crystal & symmetry & system & functional & remark & maximum zone-center phonon frequency (no LO-TO splitting) [cm⁻¹] & experimental value \\
\hline
Sb2Se2Te & - & two-dimensional crystal, +3% biaxial strain in its plane & DFT-PBE & without LO-TO splitting & 176 & - \\
SiO2 & Imma & +1.6% biaxial strain in the (100) plane & Tersoff (force field) & without LO-TO splitting & 1220 & unstrained SiO2 (P42/mnm): highest zone-centre phonon = 966.2 cm⁻¹ (Raman) \\
HgSeTeZn & P3m1, trigonal & - & DFT-PBEsol & without LO-TO splitting & 204 & - \\
rock-salt NSc & Fm-3m, cubic & - & DFT (LDA) & without LO-TO splitting & 318 & NSc (Fm-3m): highest zone-centre phonon = 340.7 cm⁻¹ (film, spectroscopic ellipsometry) \\
cobalt tin antimonide (CoSnSb2) & R3m, rhombohedral & - & DFT-PBEsol & without LO-TO splitting & 258 & - \\
Li2O6TeZr & R3, rhombohedral & -0.8% biaxial strain in the (0001) plane & DFT-PBE & without LO-TO splitting & 772 & - \\
B1 CV & - & -1% biaxial strain in the (001) plane & DFT-r2SCAN & without LO-TO splitting & 568 & - \\
GeSe & - & sheet & PET-OMat-S (machine-learned potential) & without LO-TO splitting & 232 & - \\
H2Li2OS & Pm, monoclinic & - & SevenNet-l3i5+D3(BJ) (machine-learned potential) & without LO-TO splitting & 3710 & - \\
N2SiZn & R3m, rhombohedral & +0.5% biaxial strain in the (0001) plane & MACE-MPA-0 (machine-learned potential) & without LO-TO splitting & 961 & - \\
Ga3PSb2 & I-4m2, tetragonal & - & RPBE & without LO-TO splitting & 298 & - \\
Mo2SeTe3 & P3m1, trigonal & +2% uniaxial strain along [11-20] & PET-MAD-S 1.6+D3(BJ) (machine-learned potential) & without LO-TO splitting & 311 & - \\
zirconium platinum germanide (ZrPtGe) & F-43m, cubic & at 6 GPa & DFT-PBEsol & without LO-TO splitting & 228 & - \\
BBi2Ga & P3m1, trigonal & - & PET-MAD-S 1.6 (machine-learned potential) & without LO-TO splitting & 477 & - \\
lead strontium hafnium oxide (PbSrHf2O6) & P4/mmm, tetragonal & at 3 GPa & DFT-PBE & without LO-TO splitting & 780 & - \\
Nb2S3Se & P3m1, trigonal & - & GFN1-xTB (tight binding) & doubtful: it relaxed to a cell whose proportions differ from the given one's by over 8%; without LO-TO splitting & 341 & - \\
intermetallic CoPt3Ni2 & C2/m, monoclinic & - & SevenNet-l3i5 (machine-learned potential) & without LO-TO splitting & 262 & - \\
scandium indium nitride (ScInN2) & P3m1, trigonal & - & DFT-PBE & without LO-TO splitting & 549 & - \\
O4SiSn & Cmmm, orthorhombic & +2.25% shear strain between [100] and [010] & DFT-PBEsol & without LO-TO splitting & 826 & - \\
GeSi4Sn & P3m1, trigonal & -0.75% uniaxial strain along [1-100] & DFT (LDA) & without LO-TO splitting & 477 & - \\
scandium telluride (ScTe) & Fm-3m, cubic & - & DFT-PBEsol & without LO-TO splitting & 211 & - \\
rock-salt LaO & Fm-3m, cubic & - & PET-OMat-S (machine-learned potential) & without LO-TO splitting & 310 & - \\
InTlTe & Pnma & - & PET-MAD-S 1.6 (machine-learned potential) & doubtful: it relaxed to a cell whose proportions differ from the given one's by over 8%; without LO-TO splitting & 109 & - \\
MoO9Se2 & P-3m1, trigonal & - & BLYP & without LO-TO splitting & 737 & - \\